| compound | space group | system | functional | E_vac − E_CBM [eV] | experiment |
|---|---|---|---|---|---|
| NH4BePO4 (010) | #33 | H termination above O, H and N, from the bulk band edges | r²SCAN | 0.8 | - |
| CaSn2N2 (0001) | #166 | Sn termination above N, from the bulk band edges | r2SCAN+rVV10 | 4.0 | - |
| MgZn7Se8 | F-43m | (110) surface, ending in MgZn3Se4 over Zn4Se4, from the bulk band edges | HSE | 3.8 | - |
| Ca3MoO6 (21-34) | #148 | Ca termination above CaO3, from the bulk band edges | HSE | 2.3 | - |
| ordered Cd0.25Zn0.75Te (110) | #215 | CdZnTe2 termination above Te, from the bulk band edges | HSE | 3.6 | - |
| FeMo3S4 (001) | #2 | Fe termination above S, from the bulk band edges | r²SCAN | 4.7 | - |
| Li2SnTeO6 (010) | #34 | O termination above 2 O, from the bulk band edges | r²SCAN | 5.0 | - |
| BaGd2O4 | Pnma | (001) surface, ending in O over O and Ba, from the bulk band edges | r²SCAN | 1.3 | - |
| Y2ZnS4 (110) | #62 | 2 S termination above ZnS2, from the bulk band edges | r²SCAN | 3.9 | - |
| KAsO3 (001) | #19 | O termination above K, from the bulk band edges | HSE | 2.5 | - |
| Ge3(PO4)F3 (10-10) | #146 | Ge (out of Ge2O) termination above F (out of GeF), O, half a layer of F and PO, from the bulk band edges | HSE | 2.4 | - |
| cubic LaAlO3 (100) | - | half a layer of LaO termination above AlO2, from the bulk band edges | r²SCAN | 0.1 | - |
| BaSi2O5 (110) | #62 | O termination above O and SiO, from the bulk band edges | HSE | 1.9 | - |
| CoP2O6 (100) | #15 | O (out of PO) termination above half a layer of Co, O, P (out of PO) and O, from the bulk band edges | r2SCAN+U | 4.5 | - |
| trigonal Se | P3121 | (11-20) surface, ending in 2 Se over Se, from the bulk band edges | r2SCAN+rVV10 | 4.1 | Se (P3121): electron affinity 4.23 eV (298 K) |
| rock-salt PbTe | Fm-3m | (111) surface, ending in half a plane of Te over Pb, from the bulk band edges | r2SCAN+rVV10 | 4.2 | PbTe (Fm-3m): electron affinity 4.6 eV (photoemission) |